Computed values

BrF4K (I4/mcm, #140) | PBEsol+D3(BJ) (remark: doubtful: it includes the strain energy of another functional's geometry) | ΔEf: -1.8 eV atom⁻¹ [measured: formation enthalpy -967.4 kJ/mol (quoted from Shagalov's 2010 dissertation)]
InScN2 (P3m1), P3m1 order with 38% unlike pairs | r²SCAN | ΔEf: -1.0 eV atom⁻¹
AgAs2GaZn (P2/m, #10) | DFT-LDA | ΔEf: 0.1 eV atom⁻¹
B2NP (C2/m) | r²SCAN (remark: doubtful: it includes the strain energy of another functional's geometry) | ΔEf: -0.3 eV atom⁻¹
Al5P3Sb2 (R3m) | PET-MAD-S 1.6 (machine-learned potential) | ΔEf: -0.5 eV atom⁻¹
S3W (P4/ncc, #130) | rVV10 (remark: doubtful: it includes the strain energy of another functional's geometry) | ΔEf: -0.4 eV atom⁻¹
C2Mo3N2Nb (P3m1, #156) | r²SCAN | ΔEf: -0.4 eV atom⁻¹
AlLaO8Ta2 (P2, #3) | r²SCAN (remark: doubtful: it includes the strain energy of another functional's geometry) | ΔEf: -3.3 eV atom⁻¹